{"formula": "Ti2RhCu", "sg": "P4mm", "xc": "PET-OMat-S (machine-learned potential)", "elastic stiffness constant C44 [GPa]": 88.45, "isotropic Poisson ratio (VRH)": 0.327, "polycrystalline longitudinal elastic wave velocity v_l [km/s]": 5.456, "polycrystalline transverse sound velocity [km/s]": 2.768, "θ_D^el [K]": 377.0}
{"formula": "KTiS2", "sg": "P-3m1", "xc": "PET-MAD-S 1.6 (machine-learned potential)", "elastic stiffness constant C44 [GPa]": 34.64, "isotropic Poisson ratio (VRH)": 0.249, "polycrystalline longitudinal elastic wave velocity v_l [km/s]": 6.007, "polycrystalline transverse sound velocity [km/s]": 3.473, "θ_D^el [K]": 419.0}
{"formula": "NaZnP", "sg": "F-43m", "xc": "GGA-PBEsol", "elastic stiffness constant C44 [GPa]": 11.29, "isotropic Poisson ratio (VRH)": 0.340, "polycrystalline longitudinal elastic wave velocity v_l [km/s]": 4.779, "polycrystalline transverse sound velocity [km/s]": 2.353, "θ_D^el [K]": 297.5}
{"formula": "fluorite-type lanthanum dihydride", "sg": "Fm-3m, no. 225", "xc": "GGA-PBEsol", "elastic stiffness constant C44 [GPa]": 47.78, "isotropic Poisson ratio (VRH)": 0.289, "polycrystalline longitudinal elastic wave velocity v_l [km/s]": 4.552, "polycrystalline transverse sound velocity [km/s]": 2.481, "θ_D^el [K]": 337.3, "experiment": "Debye temperature = 243 K"}
{"formula": "cubic cadmium monosulfide", "sg": "F-43m, no. 216", "xc": "GGA-PBEsol", "elastic stiffness constant C44 [GPa]": 26.08, "isotropic Poisson ratio (VRH)": 0.370, "polycrystalline longitudinal elastic wave velocity v_l [km/s]": 4.190, "polycrystalline transverse sound velocity [km/s]": 1.903, "θ_D^el [K]": 218.9, "experiment": "CdS (P63mc): longitudinal speed of sound = 4.25 km/s (single crystal, low temperature, resonant Brillouin scattering), Debye temperature = 210 K (300 K); CdS (hexagonal, P63mc): Poisson's ratio = 0.38 (293 K, polycrystal average from single-crystal data); CdS (wurtzite, P63mc): transverse speed of sound = 1.84 km/s"}
{"formula": "body-centered cubic elemental lithium", "xc": "GGA-PBEsol", "elastic stiffness constant C44 [GPa]": 10.51, "isotropic Poisson ratio (VRH)": 0.359, "experiment": "C44 = 8.82 GPa (single crystal, 300 K), Poisson's ratio = 0.36 (bcc)"}
{"formula": "trigonal ScInAlN3", "sg": "P3m1, no. 156", "xc": "PET-OMat-S (machine-learned potential)", "elastic stiffness constant C44 [GPa]": 96.83, "isotropic Poisson ratio (VRH)": 0.260, "polycrystalline longitudinal elastic wave velocity v_l [km/s]": 7.666, "polycrystalline transverse sound velocity [km/s]": 4.368, "θ_D^el [K]": 650.0}
{"formula": "niggliite (PtSn)", "case": "under 4 GPa pressure", "xc": "PET-OMAD-S (machine-learned potential)", "elastic stiffness constant C44 [GPa]": 67.54, "isotropic Poisson ratio (VRH)": 0.361, "polycrystalline longitudinal elastic wave velocity v_l [km/s]": 4.059, "polycrystalline transverse sound velocity [km/s]": 1.893, "θ_D^el [K]": 236.1}
{"formula": "trigonal ordered In0.5Ga0.5P", "sg": "P3m1, no. 156", "xc": "PET-OMAD-S (machine-learned potential)", "elastic stiffness constant C44 [GPa]": 29.53, "isotropic Poisson ratio (VRH)": 0.286, "estimated Vickers hardness (empirical correlation) [GPa]": 5.216, "polycrystalline longitudinal elastic wave velocity v_l [km/s]": 5.066, "polycrystalline transverse sound velocity [km/s]": 2.771, "θ_D^el [K]": 324.7}
{"formula": "half-Heusler MgAuSn", "sg": "F-43m", "xc": "GGA-PBEsol", "elastic stiffness constant C44 [GPa]": 34.96, "isotropic Poisson ratio (VRH)": 0.327, "polycrystalline longitudinal elastic wave velocity v_l [km/s]": 3.727, "polycrystalline transverse sound velocity [km/s]": 1.891, "θ_D^el [K]": 225.2}
{"formula": "hcp Sc", "sg": "P63/mmc", "xc": "PET-OMAD-S (machine-learned potential)", "elastic stiffness constant C44 [GPa]": 25.98, "isotropic Poisson ratio (VRH)": 0.278, "polycrystalline longitudinal elastic wave velocity v_l [km/s]": 5.095, "polycrystalline transverse sound velocity [km/s]": 2.826, "θ_D^el [K]": 326.6, "experiment": "C44 = 27.7 GPa (295 K, measured values compiled by Hearmon), Poisson's ratio = 0.279 (hcp, α, 298 K), longitudinal speed of sound = 5.57 km/s (polycrystal, transducer transit time), transverse speed of sound = 3.07 km/s (polycrystal, transducer transit time), Debye temperature = 360 K (hcp)"}
{"formula": "tetragonal ordered Sc0.5In0.5N", "sg": "P4/mmm, no. 123", "xc": "PET-MAD-S 1.6 (machine-learned potential)", "elastic stiffness constant C44 [GPa]": 134.3, "isotropic Poisson ratio (VRH)": 0.236, "polycrystalline longitudinal elastic wave velocity v_l [km/s]": 7.462, "polycrystalline transverse sound velocity [km/s]": 4.387, "θ_D^el [K]": 632.7}
{"formula": "tetragonal Ti2CuAg", "sg": "P4/mmm, no. 123", "xc": "PET-OMAD-S (machine-learned potential)", "elastic stiffness constant C44 [GPa]": 70.13, "isotropic Poisson ratio (VRH)": 0.364, "polycrystalline longitudinal elastic wave velocity v_l [km/s]": 4.771, "polycrystalline transverse sound velocity [km/s]": 2.206, "θ_D^el [K]": 300.4}
{"formula": "B2 YTl", "xc": "GGA-PBEsol", "elastic stiffness constant C44 [GPa]": 36.40, "isotropic Poisson ratio (VRH)": 0.355}
{"formula": "tetragonal VTaNbC3", "sg": "I4mm, no. 107", "xc": "PET-OMAD-S (machine-learned potential)", "elastic stiffness constant C44 [GPa]": 124.7, "isotropic Poisson ratio (VRH)": 0.260, "polycrystalline longitudinal elastic wave velocity v_l [km/s]": 7.250, "polycrystalline transverse sound velocity [km/s]": 4.127, "θ_D^el [K]": 626.0}
{"formula": "Mo2AsN", "sg": "P-6m2", "xc": "PET-OMAD-S (machine-learned potential)", "elastic stiffness constant C44 [GPa]": 121.2, "isotropic Poisson ratio (VRH)": 0.293, "polycrystalline longitudinal elastic wave velocity v_l [km/s]": 6.716, "polycrystalline transverse sound velocity [km/s]": 3.635, "θ_D^el [K]": 518.7}